Benchmark for In6PtGe2O9 (Fm-3m)

### Lattice constant a
| source | value | notes |
|---|---|---|
| PBE | 10.22 Å | calculated |
| measured | 10.06 Å | 293 K, diffraction |

### Volume
| source | value | notes |
|---|---|---|
| r2SCAN | 14.31 Å³/atom | calculated |
| r2SCAN+rVV10 | 14.16 Å³/atom | calculated |
| SevenNet-l3i5 (machine-learned potential) | 14.9 Å³/atom | calculated |
| PBE | 14.85 Å³/atom | calculated |
| measured | 14.14 Å³/atom | 293 K, diffraction |